Within revPBE, delafossite YCuO$_{2}$ (11-20) in No. 166 (7.0 Å thick) is found to have a calculated E$_{g}$^dir of 2.357 eV.
Within PBE+D3(BJ), a sheet of BiSbSeTe2 in Pm (2 layers) is found to have a calculated E$_{g}$^dir of 0.498 eV.
Within HSE06@PBE, α-quartz GeO$_{2}$ in No. 154 is found to have a calculated E$_{g}$^dir of 5.332 eV. Measurements on GeO2 (P3221) find a band gap of 6.6 eV (hexagonal, quartz type).
Within HSE06@PBE, SnSSe (110) in No. 74 (5.3 Å thick) is found to have a calculated E$_{g}$^dir of 1.892 eV.
anti-Ruddlesden-Popper Ca$_{4}$P$_{2}$O (100) (11.1 Å thick) was studied in HSE06, where its calculated E$_{g}$^dir equals 0.673 eV.
Within PBE+D4, a sheet of Sb$_{2}$SeTe$_{2}$ in No. 160 (2L) is found to have a calculated E$_{g}$^dir of 0.416 eV. As measured, bulk Sb2SeTe2 (alloy, R-3m) has a band gap of 0.24 eV (300 K, infrared transmission).
HgGeSe2 in Pmn21 was studied in HSE06, where its calculated E$_{g}$^dir equals 1.049 eV.
Within rSCAN, Ga3AlAs3Sb in Cm is found to have a calculated E$_{g}$^dir of 0.811 eV.
A sheet of Sb$_{2}$Te$_{3}$ in No. 62 (2L) was studied in HSE06@PBE, where its calculated E$_{g}$^dir equals 0.957 eV.
Within HSE06@PBE, a sheet of SnPtS$_{4}$ in No. 10 (2L) is found to have a calculated E$_{g}$^dir of 2.190 eV.
Within PBE0@PBE, Ge$_{2}$N$_{2}$O (010) in No. 36 (11.6 Å thick) is found to have a calculated E$_{g}$^dir of 3.785 eV.
Within PBE, ordered Mg$_{0.5}$Zn$_{0.5}$O in No. 156 is found to have a calculated E$_{g}$^dir of 1.798 eV. In experiments on Mg0.5Zn0.5O (alloy, P63mc), the band gap is 4.5 eV (film).
Within optB86b-vdW, ordered Ca$_{0.5}$Ba$_{0.5}$S (11-20) in No. 166 (8.5 Å thick) is found to have a calculated E$_{g}$^dir of 2.177 eV.
Within PW91, AgBP$_{2}$S$_{6}$ in No. 5 is found to have a calculated E$_{g}$^dir of 1.049 eV.
Within PBEsol, GaAl$_{2}$AsSb$_{2}$ (010) in No. 44 (19.1 Å thick) is found to have a calculated E$_{g}$^dir of 0.615 eV.
Within PBE, B1 PbS is found to have a calculated E$_{g}$^dir of 0.474 eV. In experiments on it, the smallest direct gap is 0.41 eV (rocksalt, 300 K, direct).
Within PBEsol, wurtzite ZnS (11-20) in No. 186 (7.6 Å thick) is found to have a calculated E$_{g}$^dir of 2.730 eV. When bulk ZnS (2H, P63mc) is measured, the band gap is 3.91 eV (2 K, gap at Gamma).
HfNF (110) in No. 216 (12.7 Å thick) was studied in HSE06@PBE, where its calculated E$_{g}$^dir equals 4.588 eV.
NaBiS$_{2}$ in No. 166 was studied in HSE06@PBE, where its calculated E$_{g}$^dir equals 2.253 eV. When NaBiS2 (alloy, Fm-3m) is measured, the band gap is 1.4 eV (nanostructure, optical absorption).
Within HSE06@PBE, hexagonal diamond Si (11-20) in No. 194 (hydrogen-terminated film, 9.6 Å thick) is found to have a calculated E$_{g}$^dir of 2.256 eV. In the lab, bulk Si (phase not stated) shows a smallest direct gap of 3.4 eV (4.2 K, at Γ point).
Within PBEsol, the (110) surface of BaZnF4 in Cmc21 (4.0 Å film) is found to have a calculated E$_{g}$^dir of 4.984 eV.
Within HSE06@PBE, thortveitite-type In$_{2}$Ge$_{2}$O$_{7}$ in No. 12 is found to have a calculated E$_{g}$^dir of 3.441 eV. Experimentally, it has a band gap of 4.43 eV.
Within HSE06@PBE, alpha-MoO3 in Pnma is found to have a calculated E$_{g}$^dir of 4.265 eV. Experiment gives MoO3 (orthorhombic alpha-MoO3, Pnma) a smallest direct gap of 3.2 eV (nanostructure, diffuse reflectance spectroscopy).
Within HSE06@PBE, the (0001) surface of lonsdaleite (C) in P63/mmc (6.2 Å film, hydrogen-capped) is found to have a calculated E$_{g}$^dir of 3.358 eV. Experimentally, bulk C (diamond, Fd-3m) has a smallest direct gap of 7.4 eV (single crystal, 300 K, type IIa, optical).
Within HSE06@PBE, ordered InSe$_{0.75}$S$_{0.25}$ in No. 6 is found to have a calculated E$_{g}$^dir of 1.147 eV.
ZnPTe3 in C2/m was studied in HSE06, where its calculated E$_{g}$^dir equals 1.031 eV.
fluorite-type PbF$_{2}$ (111) (17.0 Å thick) was studied in HSE06@PBE, where its calculated E$_{g}$^dir equals 5.651 eV. As measured, bulk PbF2 (cubic, Fm-3m) has a band gap of 5.0 eV.
Within r2SCAN+rVV10, a sheet of PtS2 in P-3m1 (3 layers) is found to have a calculated E$_{g}$^dir of 1.235 eV.
Within r2SCAN+D3(BJ), rock-salt BaO in Fm-3m is found to have a calculated E$_{g}$^dir of 2.455 eV. As measured, it has a smallest direct gap of 3.98 eV (NaCl type, single crystal, 2 K, direct gap at X point).
Within PBE+D3(BJ), a sheet of TiSn2S6 in C2/m (2 layers) is found to have a calculated E$_{g}$^dir of 0.918 eV.
Within HSE06@PBE, a sheet of Sn3ZnO4 in Pmm2 (2 layers) is found to have a calculated E$_{g}$^dir of 2.186 eV.
Within PBE+U, ordered Mg$_{0.5}$Zn$_{0.5}$S$_{0.5}$Se$_{0.5}$ (11-20) in No. 156 (8.1 Å thick) is found to have a calculated E$_{g}$^dir of 2.696 eV.